Crystal & Symmetry & System & Theory & Remark & top zone-centre optical mode [1/cm] & measured \\
\hline
Br$_2$Cl$_2$MgRb$_2$ & I4/mmm, no. 139 & - & HISS & without LO-TO splitting & 250 & - \\
AsSeCl & P21/m & - & r2SCAN+D3(BJ) & without LO-TO splitting & 275 & - \\
Mo$_3$Nb$_4$Pt & Pmmm, no. 47 & +1.5% biaxial strain in the (001) plane & MACE-MPA-0 (machine-learned potential) & without LO-TO splitting & 232 & - \\
I$_3$PbRb & I4/mcm, no. 140 & - & DFT-r2SCAN & without LO-TO splitting & 116 & - \\
AlCoIrZr & F$\bar{4}$3m, no. 216 & - & DFT-HSE06 & without LO-TO splitting & 280 & - \\
BaNaO$_6$Ta$_2$ & P4/mmm, no. 123 & - & DFT-HSE06 & without LO-TO splitting & 770 & - \\
CrCuTe$_4$ & P2/m, no. 10 & - & DFT-r2SCAN & without LO-TO splitting & 238 & - \\
Cl$_3$CsPb & I4/mcm, no. 140 & - & DFT-PBEsol & without LO-TO splitting & 247 & - \\
AlGaN$_2$ & R3m, no. 160 & +2% biaxial strain in the (10-10) plane, other dimensions held & DFT-PBEsol & without LO-TO splitting & 738 & - \\
2H-S$_2$Sn & - & -3% uniaxial strain along [1-100] & r2SCAN+D3(BJ) & without LO-TO splitting & 355 & unstrained S2Sn (P-3m1): highest zone-centre phonon 339 cm⁻¹ (single crystal, room-temperature far-infrared reflectivity) \\
Ca$_2$MgRh$_3$ & R$\bar{3}$m, no. 166 & - & DFT-r2SCAN & without LO-TO splitting & 344 & - \\
Al$_4$As$_5$Sc & I$\bar{4}$, no. 82 & - & DFT-HSE06 & without LO-TO splitting & 346 & - \\
KLiCu2Br4 & I222 & - & PET-OMAD-S (machine-learned potential) & without LO-TO splitting & 305 & - \\
IMgO$_6$Tl & P312, no. 149 & - & MACE-MPA-0 (machine-learned potential) & without LO-TO splitting & 630 & - \\
AlCdCuS$_3$ & Cm, no. 8 & - & DFT-r2SCAN & without LO-TO splitting & 471 & - \\
Cu$_2$GaMg & Fm$\bar{3}$m, no. 225 & - & DFT-r2SCAN & without LO-TO splitting & 290 & - \\
FrAlTe2 & P63/mmc & - & DFT-r2SCAN & without LO-TO splitting & 300 & - \\
F$_6$LiRu & P312, no. 149 & +2.4% biaxial strain in the (0001) plane & DFT-HSE06 & without LO-TO splitting & 670 & - \\
CuGaLaNi & R3m, no. 160 & +3% uniaxial strain along [1-100], other dimensions held & DFT-r2SCAN & without LO-TO splitting & 220 & - \\
BiO$_5$PbV & P$\bar{1}$, no. 2 & at 2.5 GPa & DFT-PBEsol & without LO-TO splitting & 855 & - \\
Al$_2$CoLaLi & P4/mmm, no. 123 & - & DFT-PBEsol & without LO-TO splitting & 491 & - \\
NiAs-type CuSn & - & +3% shear strain between [0001] and [11-20] & DFT-r2SCAN & without LO-TO splitting & 230 & - \\
Ge$_2$HfTa$_2$Zr & I4mm, no. 107 & - & DFT-PBEsol & without LO-TO splitting & 243 & - \\
Br$_2$Cs$_2$HfI$_4$ & C2/m, no. 12 & on the lattice of Tl2HfBr2I4 & DFT-PBEsol & without LO-TO splitting & 209 & - \\